Computed values

CdZnSb₄ (P2₁2₁2₁, orthorhombic) by HSE → theoretical energy band gap 1.2 eV
Ca₄CoHf₅Ti₅TaO₂₈ (P1, triclinic) by HSE → theoretical energy band gap 4.3 eV
Ca₄Gd₄Ti₄Ta₃NbO₂₈ (P2/m, monoclinic) by HSE → theoretical energy band gap 4.5 eV
orthorhombic PdS2 (Pbca) by HSE → theoretical energy band gap 0.8 eV [observed: band gap 0.7 eV]
LiZnAlP₂ (I2₁2₁2₁, orthorhombic) by r2SCANh → theoretical energy band gap 2.1 eV
MoZn3 (Pm-3m) by GGA-PBEsol → theoretical energy band gap 0.0 eV
RbBa₂TiO₄F (I4/mcm, tetragonal) by r²SCAN → theoretical energy band gap 4.2 eV
BeAl2O4 (Fd-3m) by DD-r2SCANH → theoretical energy band gap 10.8 eV [observed: BeAl2O4 (Pnma): band gap 9.0 eV (approximate value)]
Ge₃TeSe₂ (P3m1, trigonal) by G0W0 with spin-orbit coupling → theoretical energy band gap 0.6 eV
Tm₂ZrO₅ (Cmcm, orthorhombic) by r2SCAN0 (remark: 4f levels left out) → theoretical energy band gap 6.9 eV
Rb2CaSnTe4 (I-42m) by HSE → theoretical energy band gap 1.9 eV
RaTaNbSe₄ (Pbcm, orthorhombic) by HSE → theoretical energy band gap 0.8 eV